DFT results

Task: estimate the PBE+D3(BJ) result for Ca3AsPO7 (I4mm).
Answer: volume 12.0 Å³ per atom

Q: What does DFT (r2SCAN) give for NiRuGe2 (Pmc21) ((001) in-plane biaxial strain of +2.4%)?
A: The volume is 14.4 Å³ per atom.

Task: estimate the MEAM (force field) result for MnFe (Pm-3m) (-1.5% uniaxial strain along [111]).
Answer: volume 11.9 Å³ per atom

Q: What does DFT (PBEsol) give for GaY2N3 (P-3m1) (pressure: 10 GPa)?
A: The volume is 12.0 Å³ per atom.

Task: estimate the PBE+D3(BJ) result for ZnSnO2 (P4mm).
Answer: volume 16.8 Å³ per atom

Q: What does DFT (PBEsol) give for NaInO (P-42m)?
A: The volume is 21.5 Å³ per atom.

In experiments on Ag2O (Pn-3m), the volume is 17.50 Å³/atom (diffraction).
Task: estimate the DFT (PBE) result for cubic Ag2O (Pn-3m).
Answer: volume 18.8 Å³ per atom

Q: What does DFT (r2SCAN) give for Y6InAlN8 (C2/m) (+1.5% uniaxial strain along [100])?
A: The volume is 13.7 Å³ per atom.

Task: estimate the DFT (PBEsol) result for Al2Ga4N3P3 (P3m1) ((0001) in-plane biaxial strain of -1%).
Answer: volume 14.9 Å³ per atom

Q: What does GFN1-xTB (tight binding) give for SnBi2Te4 (I-4m2) (at 1 GPa)?
A: The volume is 29.9 Å³ per atom.

Task: estimate the PBE+U result for Ca3InMnO6 (C2/c).
Answer: volume 12.8 Å³ per atom

Q: What does DFT (PBE) give for GaCuSSe (Cc) ((100) in-plane biaxial strain of +2.4%)?
A: The volume is 21.8 Å³ per atom.

Q: What does DFT (PBEsol) give for NbInC2 (P63mc) ((0001) in-plane biaxial strain of -1.5%)?
A: The volume is 14.8 Å³ per atom.

Q: What does MACE-MPA-0 (machine-learned potential) give for Li5In3O4 (C2/m) (remark: doubtful: it relaxed to a cell whose proportions differ from the given one's by over 8%)?
A: The volume is 15.1 Å³ per atom.

Experiment gives unstrained Y2GeO5 (C2/c) a volume of 14.09 Å³/atom (300 K, diffraction).
Task: estimate the PET-OMAD-S (machine-learned potential) result for yttrium oxyorthogermanate (Y2GeO5) (C2/c) ((001) in-plane biaxial strain of -1.6%).
Answer: volume 13.6 Å³ per atom

Task: estimate the DFT (PBEsol) result for Sn2Cu3Co3 (Pmm2).
Answer: volume 12.9 Å³ per atom